Calculated properties

At the DFT-PBEsol level, the aluminum oxide Al<sub>2</sub>O<sub>3</sub> (R-3, No. 148) (-1% uniaxial strain along [0001]) shows a lattice constant a of 4.823 Å, a lattice constant c of 13.31 Å, a density of 3.790 g/cm³, a mean distance to the nearest neighbour of 1.851 Å, a shortest distance from O to its first shell of neighbours of 1.835 Å and a longest distance from O to its first shell of neighbours of 2.014 Å. In experiments on unstrained Al2O3 (phase not stated), the density is 3.9 g/cm³ (fiber). At the SevenNet-l3i5 (machine-learned potential) level, PbHfS3 (Pnma) (-1% uniaxial strain along [010]) shows a volume of 24.7 Å³ per atom. Experiment gives unstrained PbHfS3 (Pnma) a volume of 23.40 Å³/atom (diffraction). At the PBEsol+U level, TiSiO<sub>4</sub> (I4<sub>1</sub>md, No. 109) shows a hole mass (harmonic mean over directions) of 1.586 m_e. At the DFT-PBE level, the Au-Ga-Bi compound AuGaBi<sub>2</sub> (P3m1, No. 156) shows a formation energy of 0.13 eV per atom. According to DFT-PBEsol, the tantalum vanadium nitride TaVN<sub>2</sub> (Cm, No. 8) has a calculated band gap of 0.00 eV. According to MS2, KNaBeF4 (P63) (remark: doubtful) has a hole mass (harmonic mean over directions) of 5.790 m_e. At the revTPSS level, AgAu4Sn (P-6m2) (remark: doubtful: it includes the strain energy of another functional's geometry) shows a formation energy of -0.06 eV per atom. At the MACE-MPA-0+D3(BJ) (machine-learned potential) level, SnSiO<sub>4</sub> (P2<sub>1</sub>, No. 4) shows a formation energy of -2.27 eV per atom. At the DFT-r2SCAN level, BaLaZr2O6 (Fm-3m) shows a volume of 14.6 Å³ per atom. At the DFT-PBE level, the Lu-Ni compound LuNi<sub>5</sub> (P6/mmm, No. 191) (+3.38% shear strain between [0001] and [11-20]) shows a mean distance to the nearest neighbour of 2.462 Å, a shortest distance from Ni to its first shell of neighbours of 2.389 Å and a longest distance from Ni to its first shell of neighbours of 2.456 Å. At the DFT-PBE level, Hf2Zr2NbN5 (R3m) (-4.5% biaxial strain in the (0001) plane, other dimensions held) shows a calculated band gap of 0.00 eV. At the SCAN level, the barium zirconium tin oxide Ba<sub>2</sub>ZrSnO<sub>6</sub> (Fm-3m, No. 225) shows a calculated smallest direct gap of 4.781 eV. In the lab, BaZr0.5Sn0.5O3 (alloy, Pm-3m) shows a band gap of 4.2 eV (UV-vis diffuse reflectance at room temperature).